Simulation summary

1. α-CdSO4 (space group Pmn21), (100) surface, 6.5 Å film: SevenNet-0 (machine-learned potential) surface energy σ 0.30 J m-2
2. ordered Sn₀.₅Si₀.₅S₂ (space group P4̄m2), neutral v_S center (next to 2 Sn), 24-atom cell, from the pure elements: PBE+D3(BJ) formation energy E_f 0.93 eV
3. hafnium germanate (space group Cmmm), (100) face, 9.8 Å film: revTPSS theoretical direct band gap 0.681 eV
4. ordered Sn₀.₅Ge₀.₅O₂ (space group Cmmm), (010) face, 10.0 Å film: PBE EA 6.33 eV
5. ordered Sc₀.₅Al₀.₅N (space group P3m1), (112̄0) face, 10.0 Å film: r2SCAN ionisation energy 4.40 eV
6. Rh₂LiSi₂ (space group P4/mbm), neutral v_Rh center, 30-atom cell: r2SCAN mean outward NN displacement Δr around the defect -0.019 Å, largest atomic shift in the host crystal 0.087 Å
7. Ba₂OS (space group R3̄m): HSEsol theoretical direct band gap 3.072 eV
8. TaTiSi₄ (space group Amm2), (010) face, 7.1 Å film: AM05 work function 4.44 eV
9. MgCdSTe (space group R3m), (11-20) surface, 6.5 Å film: PBEsol EA 3.83 eV
10. BiSb₃Te₆ (space group Cm), neutral v_Te center (site 6 of 6), 30-atom cell, from the pure elements: PBE+D3(BJ) formation energy E_f 1.87 eV
11. MoNbSSe₃ (space group P3m1), P_S center, 1 in 4: r2SCAN (remark: doubtful: it includes the strain energy of another functional's geometry) energy of substitution 1.83 eV
12. ordered Cd₀.₅Zn₀.₅Te (space group R3m): PBEsol theoretical energy band gap 0.53 eV
13. Fe₂BaS₃ (space group Cmcm), (110) face, 6.8 Å film: PBE (remark: doubtful) avg. NN distance rNN 2.330 Å, film thickness (nucleus to nucleus) 5.474 Å, minimum interatomic distance 2.159 Å
14. MgPbO2 (space group P4/nmm), neutral Pb vacancy, 32-atom cell, from the pure elements: revPBE (remark: doubtful: it includes the strain energy of another functional's geometry) formation energy E_f 4.41 eV
15. CoSi2 (space group R-3m), Au substituting for Co, under -1% of biaxial strain in the (111) plane, 1 in 8: LDA (VWN) density of states within about 0.4 eV of the Fermi energy 0.284 states/eV per atom
16. Hg₃Cd₂Se₂Te₃ (space group Imm2), (100) face, 9.0 Å film: PBEsol surface energy σ 0.21 J m-2
17. Rb2K2SeS4 (space group Cmm2): PBE V/N 33.5 Å3/atom
18. NaCl-type tin(II) selenide, neutral v_Sn center, 32-atom cell: PBEsol mean outward NN displacement Δr around the defect 0.020 Å, largest atomic shift in the host crystal 0.064 Å
19. Co₂WHfSi₂ (space group Pmc2₁), (010) face, 14.1 Å film: PBE work function 3.84 eV
20. RuIrSi4 (space group R-3m), (11-20) surface, 8.0 Å film: LDA theoretical energy band gap 0.00 eV
21. CdBaSbF (space group P4/nmm), (100) face, 7.0 Å film: PBE EA 2.78 eV
22. Al2Cu (space group P2/m): PBEsol lattice constant a 4.704 Å, lattice parameter b 2.769 Å, unit cell dimension c 6.546 Å
23. 2H-gallium antimonide, (112̄0) face, 8.6 Å film: PBEsol surface energy σ 0.49 J m-2
24. AlGaO₃ (space group Pmn2₁), (100) face, 10.7 Å film: PBEsol avg. NN distance rNN 1.737 Å, film thickness (nucleus to nucleus) 10.28 Å, minimum interatomic distance 1.676 Å
25. L-antimony(III) oxyfluoride, neutral Hᵢ center, 24-atom cell, from the pure elements: PBE+D3(BJ) (remark: doubtful) formation energy E_f 1.35 eV
26. SnCaLi (space group P6̄m2), Cd_Li center (3-fold site), 1 in 12: rev-vdW-DF2 (remark: doubtful) density of states within about 0.4 eV of the Fermi energy 0.341 states/eV per atom
27. ordered Ta₀.₂₅Nb₀.₇₅C (space group Pm3̄m): LDA density of states within about 0.4 eV of the Fermi energy 0.336 states/eV per atom, energy relative to the composition-weighted average of TaC and NbC in their Fm3̄m forms -2.285 meV per atom
28. rutile ZnF2 (space group P42/mnm): r2SCAN+D4 maximum phonon frequency at Γ (simulation cell) 526.6 cm^-1
29. ordered In₀.₂₅Al₀.₇₅ (space group P6₃/mmc), (0001) face, 12.8 Å film: AM05 density of states within about 0.2 eV of the Fermi energy 0.458 states/eV per atom
30. Li₂AgNaS₂ (space group P4̄m2): HSEsol (remark: doubtful: it includes the strain energy of another functional's geometry) energy relative to the composition-weighted average of NaLiS and AgLiS in their F4̄3m forms 2.304 meV per atom
31. Bi₃SbS₃Te₃ (space group Cm): PET-OMat-S (machine-learned potential) V/N 33.9 Å3/atom
32. zincblende cadmium telluride: PBE+D3(BJ) V/N 34.2 Å3/atom; vs experiment: volume 34.01 Å³/atom (diffraction)